DFT results

1. BiNiSe (P2_13), (001) slab, film thickness 6.1 Å: r2SCAN theoretical Eg^dir 0.317 eV
2. BiCa2F (P4/nmm), (100) slab, film thickness 11.6 Å: HSE06 theoretical Eg^dir 1.168 eV
3. ZnCd2Se3 (Cmc2_1), (110) slab, film thickness 12.3 Å: HSE06 theoretical Eg^dir 2.342 eV [observed: bulk ZnCd2Se3 (alloy, P63mc): band gap 1.99 eV (295 K, photoluminescence)]
4. UCs2O4 (I4/mmm), (100) slab, film thickness 4.4 Å: HSE06 theoretical Eg^dir 3.647 eV
5. OsBeSi (I4mm): TPSS theoretical Eg^dir 1.515 eV
6. In2B2PAs3 (Cm): HSE06 theoretical Eg^dir 0.448 eV, directionally averaged hole effective mass (harmonic mean) 0.202 mₑ
7. Li2HCl (R-3m): HSE06@PBE theoretical Eg^dir 5.098 eV
8. GaS (Pnnm), (100) slab, film thickness 10.4 Å: HISS theoretical Eg^dir 2.905 eV [observed: bulk GaS (P63/mmc): smallest direct gap 2.8 eV (298 K, approximate one-photon absorption edge)]
9. B3P2As (P3m1): PBEsol theoretical Eg^dir 2.588 eV
10. AuCsF6 (R-3m), (11-20) slab, film thickness 16.1 Å: TM theoretical Eg^dir 2.679 eV
11. Al2GeO5 (Cmcm), (001) slab, film thickness 9.4 Å: vdW-DF3-opt2 theoretical Eg^dir 4.062 eV
12. Bi2UO6 (P-3m1): HSE06 theoretical Eg^dir 3.256 eV
13. KHgTlTe (F-43m), (110) surface, 8.5 Å film: HSE06 (remark: doubtful: the cells may differ in a second way, such as a distortion that only some of them made, so their differences needn't come from the stated change) theoretical Eg^dir 1.408 eV
14. BiInO4 (Cmmm): HISS theoretical Eg^dir 1.654 eV, directionally averaged hole effective mass (harmonic mean) 1.502 mₑ
15. K3BiO4 (P-1), (010) surface, 12.3 Å film: HISS+SOC theoretical Eg^dir 3.571 eV
16. Be2Zn3SSe4 (Cm), (010) surface, 7.6 Å film: HSE06 theoretical Eg^dir 3.593 eV
17. IrTaGe (F-43m), (110) slab, film thickness 12.6 Å: HSE06 theoretical Eg^dir 0.287 eV
18. WRh2O6 (P4_2/mnm), (001) slab, film thickness 13.5 Å: HSE06 theoretical Eg^dir 0.866 eV
19. SrCF (C2/m), (010) slab, film thickness 6.1 Å: r2SCAN theoretical Eg^dir 3.860 eV
20. Ag2ClBr (Fmm2): HSE06 theoretical Eg^dir 2.705 eV
21. HgMgI2 (R-3m), (11-20) slab, film thickness 12.3 Å: AM05 theoretical Eg^dir 1.813 eV
22. ZnSr2Sb2 (Cmc2_1): r2SCAN theoretical Eg^dir 0.824 eV
23. CdHgSSe (Pmn21), (100) surface, 6.3 Å film: HSE06 theoretical Eg^dir 2.322 eV
24. TaYO4 (I4_1md): vdW-DF-cx theoretical Eg^dir 3.549 eV [observed: TaYO4 (C2/c): band gap 5.0 eV (transmittance)]